Simulation summary

[RPBE] B2 CoFe (Pm3̄m): magnetic moment per atom = 2.29 μB/atom; vs experimental value: saturation moment per atom = 2.42 μB (magnetization)
[DFT (PBE)] lanthanum orthoniobate (P4̄m2) (remark: doubtful: it includes the strain energy of another functional's geometry): formation enthalpy = -2.94 eV atom⁻¹
[GFN1-xTB (tight binding)] Ti4CN3 (Pmmm), -3% biaxial strain in the (010) plane, other dimensions held: strain energy = 31.37 meV atom⁻¹, mean in-plane normal stress in the tension-positive convention = -19.75 GPa
[DFT (LDA)] BaSrTa₂O₆ (P4/mmm) (remark: doubtful: it includes the strain energy of another functional's geometry): formation enthalpy = -3.50 eV atom⁻¹
[DFT (r2SCAN)] Ag₃Cu₃Sn₂ (P6̄m2), +1.2% strain applied along the [11̄00] axis: average strain perpendicular to the loading direction = -0.378 %
[CHGNet 0.3.0 (machine-learned potential)] Pb₃Cd₃Sb₂WO₁₄ (P321) (remark: without LO-TO splitting): top zone-centre optical mode = 699 1/cm
[DFT (LDA)] ZrCo6Ge3Si3 (P-6m2), +2.4% biaxial strain in the (0001) plane (remark: doubtful: the average over energy may be far from the value at the Fermi level itself, and can even change the other way): N(E) within ~0.4 eV of EF = 0.713 states/eV per atom
[DFT (PBE)] LiBaB3S6 (Cc), +2% biaxial strain in the (001) plane: cell length a = 15.51 angstrom, lattice parameter b = 9.081 angstrom, lattice parameter c = 8.442 angstrom, calculated density = 2.363 g cm⁻³, average distance from each atom to its closest neighbor = 1.995 angstrom, shortest bond length from B to its first coordination sphere = 1.785 angstrom; vs experimental value: LiBaB3S6 (Cc): a = 15.116, b = 8.824, c = 8.179 Å (diffraction, on the paper's own axes)